r2SCAN meta-GGA run on tetragonal TaVPd₆ (#123) finished: log moment slope with log volume = 0.67, hydrostatic bulk modulus = 195 GPa
r2SCAN meta-GGA run on cubic gadolinium hexaboride (#221) finished: log moment slope with log volume = 0.02, hydrostatic bulk modulus = 178 GPa [measured: bulk modulus 190 GPa (single crystal, 298 K, X-ray compression)]
r2SCAN meta-GGA run on Sc5AlSn3 (P63/mcm) finished: log moment slope with log volume = 2.65, hydrostatic bulk modulus = 76.4 GPa
r2SCAN meta-GGA run on Y5Te (P4/mmm) finished: log moment slope with log volume = 0.82, hydrostatic bulk modulus = 46.4 GPa
r2SCAN meta-GGA run on Sc4Hf2Zr (Immm) finished: log moment slope with log volume = -0.36, hydrostatic bulk modulus = 72.3 GPa
r2SCAN meta-GGA run on tetragonal HfNi₈ (#139) finished: log moment slope with log volume = 1.71, hydrostatic bulk modulus = 203 GPa
r2SCAN meta-GGA run on monoclinic Ni₃S (#12) finished: log moment slope with log volume = 4.30, hydrostatic bulk modulus = 150 GPa
r2SCAN meta-GGA run on orthorhombic SnNb₂F₁₁ (#72) finished: log moment slope with log volume = 0.02, hydrostatic bulk modulus = 52.9 GPa
r2SCAN meta-GGA run on hexagonal VWCo₆ (#187) finished: log moment slope with log volume = 2.72, hydrostatic bulk modulus = 256 GPa
r2SCAN meta-GGA run on B19 TiPt (Pmma) finished: log moment slope with log volume = 3.59, hydrostatic bulk modulus = 202 GPa
r2SCAN meta-GGA run on tetragonal Fe₆CoRh (#123) finished: log moment slope with log volume = 0.39, hydrostatic bulk modulus = 201 GPa
r2SCAN+rVV10 run on tetragonal SrRhBi₂ (#129) finished: log moment slope with log volume = 0.76, hydrostatic bulk modulus = 47.9 GPa
r2SCAN+U run on monoclinic MnSe₂O₅ (#15) finished: log moment slope with log volume = 0.02, hydrostatic bulk modulus = 37.7 GPa
r2SCAN meta-GGA run on cubic MnInCr₄Se₈ (#216) finished: log moment slope with log volume = 0.37, hydrostatic bulk modulus = 68.9 GPa
r2SCAN+rVV10 run on Zn4MnTe5 (Cm) finished: log moment slope with log volume = 0.13, hydrostatic bulk modulus = 50.1 GPa
r2SCAN meta-GGA run on Y6IrGe2 (P-62m) finished: log moment slope with log volume = 0.02, hydrostatic bulk modulus = 72.2 GPa
r2SCAN meta-GGA run on Sc5Ga (Cmmm) finished: log moment slope with log volume = 0.88, hydrostatic bulk modulus = 62.7 GPa
r2SCAN meta-GGA run on monoclinic Fe₃Al₈ (#15) finished: log moment slope with log volume = 5.16, hydrostatic bulk modulus = 113 GPa
r2SCAN meta-GGA run on trigonal Ti₁₀Si₇ (#162) finished: log moment slope with log volume = 3.14, hydrostatic bulk modulus = 147 GPa
r2SCAN meta-GGA run on monoclinic La₃ScMg (#12) finished: log moment slope with log volume = 6.32, hydrostatic bulk modulus = 23.8 GPa
r2SCAN meta-GGA run on tetragonal Sc₃TiIn₄ (#123) finished: log moment slope with log volume = 0.82, hydrostatic bulk modulus = 77.0 GPa
r2SCAN meta-GGA run on antiperovskite tetrairon nitride finished: log moment slope with log volume = 0.54, hydrostatic bulk modulus = 197 GPa [measured: bulk modulus 144.4 GPa (cubic, powder, 300 K, synchrotron XRD in diamond anvil cell)]
r2SCAN meta-GGA run on cubic HfCo₅ (#216) finished: log moment slope with log volume = 0.82, hydrostatic bulk modulus = 182 GPa
r2SCAN meta-GGA run on monoclinic Fe₂Pd₈Sn (#12) finished: log moment slope with log volume = 0.23, hydrostatic bulk modulus = 169 GPa